Computed values

compound & symmetry & case & functional & remark & result & expt. \\
\hline
L12 WCo3 & - & - & DFT-PBE & - & lattice parameter a 3.592 angstrom & - \\
Mo1 Se1 Te1 & #186 & two-dimensional crystal, 4 monolayers & PET-OMat-S+D3(BJ) (machine-learned potential) & - & cleaving energy 0.62 J m⁻² & - \\
hcp Zn & P63/mmc & (0001) surface, 12.4 Å film & PBE+D3(BJ) & - & computed Eg 0.00 eV & bulk Zn (P63/mmc): band gap = 0 eV (a metal, no gap) \\
Ge1 O8 Si1 Sn2 & #6 & - & DFT-PBE & - & directionally averaged hole effective mass (harmonic mean) 1.611 m_0; VRH shear modulus G 105.3 GPa; Hill-averaged Young's modulus 268.5 GPa; maximum zone-centre phonon frequency ω_max of the modelled cell 805.6 cm-1; mixing enthalpy with respect to Pmn21 SnSiO4 and Pmn21 SnGeO4 3.202 meV per atom & - \\
Mg1 N2 Si1 & #156 & (11-20)-oriented surface, thickness t = 9.3 Å & DFT-PBEsol & - & surface formation energy 0.94 J m⁻² & - \\
Cd1 Mg1 O3 Zn1 & #156 & - & DFT-PBE & - & me* 0.17 m_0 & - \\
rutile-type SiO2 & - & (110)-oriented surface, thickness t = 11.9 Å & DFT-PBEsol & - & ionization potential 7.99 eV & SiO2 (amorphous): ionisation energy = 9.4 eV \\
Ge1 Si3 & #31 & neutral interstitial silicon (Si(i)), +1.5% biaxial strain in the (001) plane, 32-atom supercell & vdW-DF-C09 & - & computed highest occupied to lowest unoccupied eigenvalue gap 0.000 eV & - \\
O3 Sr1 Zr1 & #62 & (100)-oriented surface, thickness t = 5.9 Å & DFT-PBE & - & surface formation energy 0.97 J m⁻² & - \\
Co1 Ni1 Si6 Ti1 & #156 & copper on the silicon site (Cu(Si)) (next to 3 Co, 6 Si and 1 Ti), substitution level 1/24 & PET-MAD-S 1.6 (machine-learned potential) & - & energy of substitution 0.76 eV & - \\
zinc-blende BP & F-43m & Be substituting for B, 1 in 27 & hybrid DFT (HSE06) & doubtful & total spin magnetic moment of the cell 0.250 μ_B; maximum site-projected spin moment 0.014 μ_B & - \\
Li1 P1 Zn1 & - & (110)-oriented film, thickness t ≈ 14 Å & HSE06@PBE & - & electron affinity 2.78 eV & - \\
4H-ZnS & - & neutral zinc-site vacancy (V(Zn)) (site 1 of 2), 32-atom supercell & DFT (LDA) & doubtful: the moment doesn't fit the electron count, so bands are partly filled on this k-mesh & total spin magnetic moment of the cell 0.678 μ_B; maximum site-projected spin moment 0.136 μ_B & - \\
Al1 In1 S3 & #161 & - & DFT-PBEsol & doubtful: it includes the strain energy of another functional's geometry & ΔEf -0.81 eV atom⁻¹ & - \\
Cd1 Hg1 Mg1 Te3 & #44 & (010)-oriented surface, thickness t = 4.6 Å & DFT (r2SCAN) & - & avg. NN distance rNN 2.751 angstrom; vertical distance between the film's topmost and bottommost nuclei 2.880 angstrom; shortest interatomic distance 2.733 angstrom & - \\
2H-SiC & - & (10-10)-oriented surface, 8.0 Å film with H-terminated surfaces & PBE+D4 & - & electron affinity 2.04 eV & - \\
O4 Ti1 V1 & #65 & neutral titanium-site vacancy (v(Ti)), 24-atom cell, chemical potentials of the pure elements & RPBE & doubtful: it includes the strain energy of another functional's geometry & formation energy 7.36 eV & - \\
SnSTe & P3m1 & Ga substituting for Sn (site 2 of 4), 25% Ga & DFT (r2SCAN) & - & average DOS within approximately ±0.4 eV of the Fermi level 0.316 states/eV per atom & - \\
Ba2 Hf2 O9 Sr1 Ti1 & #65 & - & LAK & doubtful: it includes the strain energy of another functional's geometry & mixing enthalpy with respect to Cmmm Ba2SrTi3O9 and Cmmm Ba2SrHf3O9 4.392 meV per atom & - \\
Ni5 Pd1 & #12 & - & DFT-PBE & - & lattice parameter a 13.14 angstrom; b lattice parameter 2.580 angstrom; unit-cell parameter c 4.396 angstrom; crystallographic density Dx 9.428 g/cm3; avg. NN distance rNN 2.486 angstrom; conventional unit cell angle β 109.1 ° & - \\
InGa3O6 & Cm & - & DFT-PBE & - & lattice parameter a 12.81 angstrom; b lattice parameter 3.177 angstrom; unit-cell parameter c 6.010 angstrom & - \\
Bi1 O2 Y2 & #139 & (100)-oriented surface, thickness t = 9.7 Å & rev-vdW-DF2 & - & computed Eg 0.00 eV & bulk Bi1 O2 Y2 (I4/mmm): band gap = 0 eV (a metal, no gap) \\
Co1 Mo1 Si1 & #62 & - & DFT-PBE & - & average DOS within approximately ±0.4 eV of the Fermi level 0.829 states/eV per atom & - \\
hexagonal Na3Bi & #194 & (0001)-oriented surface, thickness t = 19.3 Å & DFT-PBE & doubtful: so small a gap may close between the k-points & computed Eg 0.03 eV & Na3Bi (monolayer (single triple layer), (001) oriented, P63/mmc): band gap = 0.44 eV (monolayer, film, 5 K, scanning tunnelling spectroscopy) \\